First-principles data

KCuS2 in Cmcm, (100) facet, 13.5 Å film; PBEsol+D3(BJ); computed minimum direct band gap 0.309 eV
PtNiGeSi in P2_1/m; r2SCAN (remark: doubtful: it includes the strain energy of another functional's geometry); formation energy per atom -0.47 eV/atom
In2GaSb2As in Imm2, (100) facet, 8.8 Å film; r²SCAN+D4; CBM depth below vacuum 3.77 eV
La2YLuO6 in P3m1, (11-20) facet, 3.8 Å film; WC (remark: doubtful: it includes the strain energy of another functional's geometry); surface energy 1.12 J/m^2
Ti4ZnSnN2 in P-6m2; LDA; a-axis lattice constant 3.021 Å; c 13.22 Å
Au in Fm-3m; EAM (force field); longitudinal sound velocity vl (polycrystalline) 3.253 km/s; vt (polycrystal) 1.196 km/s; Debye temperature ΘD from the average sound velocity 157.2 K; vs lab value: longitudinal speed of sound 3240 m/s (293 K, hard-drawn), transverse speed of sound 1.2 km/s (approximate), Debye temperature 162 K (0 K, from elastic constants)
YNbO4 in P2/c, (001) facet, 10.5 Å film; PBEsol; ionization potential 7.22 eV
MgZn2-type ZrRe2, (10-10) facet, 9.2 Å film; PBE; surface energy 2.73 J/m^2
ZrSSe, neutral Se vacancy (site 2 of 3) in a sheet, 24-atom cell; LDA (remark: doubtful); total spin moment ms of the cell 0.000 μB
thortveitite-type Mg2P2O7, neutral O vacancy (site 2 of 3), 33-atom cell, from the pure elements; PBEsol (remark: doubtful); energy of formation 3.92 eV
InGaSe2 in R3m; PET-MAD-S 1.6+D3(BJ) (machine-learned potential); bulk modulus K 31 GPa
MgZnO2 in R3m, (11-20) surface, 9.7 Å film; PBE; computed minimum direct band gap 2.022 eV; vs lab value: MgZnO2 (alloy, P63mc): band gap 4.5 eV (film)
zincblende GaAs, Se incorporated on the As sublattice, 1 in 16; r2SCAN; computed largest Eg near the Fermi energy 0.774 eV; computed HOMO-LUMO gap 0.000 eV; vs lab value: undoped GaAs (zincblende, F-43m): band gap 1.42 eV (298 K)
GeSb2SeTe3 in R3m, two-dimensional (2D) nanosheet, 2 layers; rev-vdW-DF2; average nearest-neighbor distance 2.929 Å; vertical distance between the top and bottom atoms 24.63 Å; average layer spacing d_avg 13.64 Å
Pb5S4Se in I4/mmm, (110) facet, 11.8 Å film; r2SCAN; CBM depth below vacuum 3.11 eV
FePtNi in P3m1; PET-OMat-S (machine-learned potential); atomic volume 13.0 A^3/atom
EuGe2-type CaSi2 in P-3m1; PBE+D4; computed band gap 0.00 eV; vs lab value: CaSi2 (3-layer polytype, R-3m): band gap 0 eV (metallic, no gap)
CdZnO2 in P3m1, N substituting for O (next to 3 Cd and 1 Zn), under -2.4% of biaxial strain in the (0001) plane (on the ordered crystal's own axes), 25% N; WC (remark: doubtful: the moment doesn't fit the electron count, so bands are partly filled on this k-mesh); computed HOMO-LUMO gap 0.000 eV
Ga3SbAs2 in P3m1, (11-20) facet, 6.3 Å film; PBE; surface energy 0.51 J/m^2
BaSi2 in P6/mmm; r2SCAN; mean density of states in a window of roughly ±0.2 eV centred on EF 0.568 states/eV per atom; ⟨vF⟩ 5.848 10⁵ m/s
PbSnTe2 in P-1, neutral Pb vacancy, 32-atom cell, from the pure elements; PBE; energy of formation 1.20 eV
InGaSb2 in P3m1; PET-OMat-S (machine-learned potential); bulk modulus K 39 GPa
Au3Cu, (111)-cut slab, about 9 Å thick; PBE; vacuum work function 5.08 eV
CdAs2 in I4_122, neutral As antisite on the Cd site, 24-atom cell, Cd-rich; LDA (remark: doubtful: it includes the strain energy of another functional's geometry); energy of formation 1.62 eV